compound & space group & case & expt. & theory & result \\
\hline
NaBaLaI6 & P3 & - & - & HSE06 hybrid DFT & calculated band gap 3.85 eV \\
MgGa5O8 & F-43m & - & - & r2SCAN meta-GGA & volume 10.6 Å³ per atom \\
GaAlO3 & R3m & pressure: 1 GPa & GaAlO3 (alloy, R-3c): band gap 6.45 eV (film, XPS energy-loss onset) & M06-2X & calculated smallest direct gap 8.073 eV \\
Ta2TiCo9 & P-3m1 & +1.5% isotropic strain within the (0001) plane & - & r2SCAN meta-GGA & density of states within about 0.4 eV of the Fermi level 0.938 states/eV per atom; energy relative to the unstrained cell 8.935 meV/atom; mean in-plane stress, positive in tension 7.994 GPa \\